Computed values

| Compound | Space group | System | Theory | Remark | Result | experiment |
|---|---|---|---|---|---|---|
| Fe₂Pt₃ | R3̄m, rhombohedral | -1% biaxial strain in the (0001) plane | DFT (LDA) | - | net magnetization 1.2 μB/atom | - |
| S | P3₁21, trigonal | +2.4% biaxial strain in the (11-20) plane | PBE+D4 | without LO-TO splitting | highest phonon wavenumber at q = 0 (without LO–TO splitting) 453 1/cm | unstrained S (orthorhombic S8, Fddd): highest zone-centre phonon 470 cm⁻¹ (powder, Raman) |